DFT results

Al6N5P (P31m), +2.4% biaxial strain in the (0001) plane, other dimensions held by LDA => calculated E_g (direct) 2.961 eV
CdCaOSe (P6_3mc) by DD-RSH-CAM => calculated E_g (direct) 2.751 eV
molybdenum trioxide (P6_3), +2.4% biaxial strain in the (10-10) plane by r2SCAN+SOC => calculated E_g (direct) 2.900 eV [lab value: MoO3 (orthorhombic alpha-MoO3, Pnma): smallest direct gap = 3.2 eV (nanostructure, diffuse reflectance spectroscopy)]
YAg2CsCl6 (R-3) by r2SCANh+SOC => calculated E_g (direct) 4.587 eV
B3 beryllium telluride, +1.5% uniaxial strain along [001] by GLLB-SC => calculated E_g (direct) 4.878 eV [lab value: unstrained BeTe (F-43m): smallest direct gap = 4.2 eV]
ZnSiPSb (Cc) by PBEsol+D3(BJ) => calculated E_g (direct) 0.767 eV
calcium carbide (P4_2/mnm) by GW (G₀W₀@r2SCAN) => calculated E_g (direct) 4.840 eV
BeNaP (P4/nmm) by r²SCAN => calculated E_g (direct) 2.027 eV
zinc-blende ZnS (F-43m), +1% biaxial strain in the (111) plane, other dimensions held by ωB97X => calculated E_g (direct) 7.872 eV [lab value: unstrained ZnS (sphalerite, F-43m): band gap = 3.6 eV]
Ba3STe2 (I4/mmm) by HSE06 => calculated E_g (direct) 2.415 eV, directional harmonic mean hole mass ⟨1/m_h*⟩⁻¹ 0.406 m0
chalcopyrite CuInS2 (I-42d) by HISS => calculated E_g (direct) 1.691 eV [lab value: band gap = 1.53 eV (bulk)]
WAlGaO6 (P-31c) by LDA => calculated E_g (direct) 2.638 eV